[r²SCAN] cubic Ta3Sb in Pm-3n, #223: mean atomic volume = 18 Å3/atom [measured: volume = 18.24 Å³/atom (diffraction)]
[r²SCAN] rhombohedral Ge3Si4C3 in R3m, #160, pressure: 6 GPa: mean atomic volume = 14 Å3/atom